{"formula": "HgN₂", "sg": "C2/m, no. 12", "case": "P = 2 GPa", "xc": "PET-OMAD-S+D3(BJ) (machine-learned potential)", "volume per atom [Å³/atom]": 17.0}
{"formula": "Al₆Te₂Se₃S", "sg": "P3m1, no. 156", "xc": "r2SCAN+D3(BJ)", "volume per atom [Å³/atom]": 26.3}
{"formula": "Au₂CuAlTe₄", "sg": "Aem2, no. 39", "xc": "DFT (PBEsol)", "volume per atom [Å³/atom]": 28.2}
{"formula": "TiTaS₂Se₂", "sg": "C2/m, no. 12", "xc": "rev-vdW-DF2", "volume per atom [Å³/atom]": 20.4}
{"formula": "TaAs", "sg": "I4₁md, no. 109", "case": "uniaxial [100] strain of -1%", "xc": "r2SCAN+D3(BJ)-ATM", "volume per atom [Å³/atom]": 17.2}
{"formula": "CN₆O", "sg": "Pnma, no. 62", "case": "P = 2 GPa", "xc": "r2SCAN+D3(BJ)", "volume per atom [Å³/atom]": 11.5, "observed": "CN6O (Pnma) at ambient pressure: volume = 13.58 Å³/atom (150 K, diffraction)"}
{"formula": "Ti₃MoAl₂", "sg": "P3̄m1, no. 164", "case": "uniaxial [0001] strain of -0.75%", "xc": "DFT (r2SCAN)", "volume per atom [Å³/atom]": 15.9}
{"formula": "K₂CeAg₂S₄", "sg": "C2/m, no. 12", "xc": "PET-OMat-S+D3(BJ) (machine-learned potential)", "volume per atom [Å³/atom]": 23.7}
{"formula": "C₁₀H₂CuF₁₂O₄", "sg": "P1̄, no. 2", "case": "P = 1 GPa", "xc": "r2SCAN+D3(BJ)", "volume per atom [Å³/atom]": 10.7, "observed": "C10H2CuF12O4 (P-1) at ambient pressure: volume = 12.02 Å³/atom (100 K, diffraction)"}
{"formula": "Ta₄ZrFe₅", "sg": "P4/mmm, no. 123", "case": "P = 6 GPa", "xc": "DFT (r2SCAN)", "volume per atom [Å³/atom]": 14.3}
{"formula": "K₂ZrCl₄Br₂", "sg": "I4/m, no. 87", "xc": "DFT (LDA)", "volume per atom [Å³/atom]": 26.3}
{"formula": "Ba₂AgCuTe₂F₂", "sg": "P4̄m2, no. 115", "xc": "DFT (LDA)", "volume per atom [Å³/atom]": 22.2}
{"formula": "Ba₂CoPO₆", "sg": "Fm3̄m, no. 225", "case": "magnetic moments reversed on every other (111) plane", "xc": "DFT (PBEsol)", "volume per atom [Å³/atom]": 11.5}
{"formula": "H₂Mg₂O₃", "sg": "P3̄m1, no. 164", "xc": "rev-vdW-DF2", "volume per atom [Å³/atom]": 8.6}
{"formula": "Ga₂Al₃N₅", "sg": "I4/mmm, no. 139", "xc": "DFT (r2SCAN)", "volume per atom [Å³/atom]": 8.7}
{"formula": "Sc3Cu2Hg", "sg": "P4/mmm", "xc": "PET-OMat-S (machine-learned potential)", "volume per atom [Å³/atom]": 18.8}
{"formula": "In₃Ga₅As₇Sb", "sg": "Pm, no. 6", "xc": "DFT (PBEsol)", "volume per atom [Å³/atom]": 25.5}
{"formula": "ZrPtAu₇", "sg": "Imm2, no. 44", "xc": "DFT (r2SCAN)", "volume per atom [Å³/atom]": 17.7}
{"formula": "Zr₂TiS₄Se₂", "sg": "P3m1, no. 156", "case": "uniaxial [112̄0] strain of +1%", "xc": "SevenNet-l3i5+D3(BJ) (machine-learned potential)", "volume per atom [Å³/atom]": 21.7}
{"formula": "BaSr₃Zr₄O₁₂", "sg": "P4̄2m, no. 111", "case": "biaxially strained by +1% in the (001) plane", "xc": "DFT (PBEsol)", "volume per atom [Å³/atom]": 14.2}
{"formula": "Ga5Al3As8", "sg": "R3m", "xc": "DFT (PBEsol)", "volume per atom [Å³/atom]": 22.8}
{"formula": "Hf2ZrTiO8", "sg": "C2/m", "case": "+0.5% biaxial strain in the (001) plane", "xc": "hybrid DFT (HSE06)", "volume per atom [Å³/atom]": 12.0}
{"formula": "AuCuAs₂O₂Se₂", "sg": "P4̄m2, no. 115", "xc": "TM", "volume per atom [Å³/atom]": 15.2}
{"formula": "BeZnSeTe", "sg": "Pmm2, no. 25", "xc": "DFT (PBEsol)", "volume per atom [Å³/atom]": 22.2}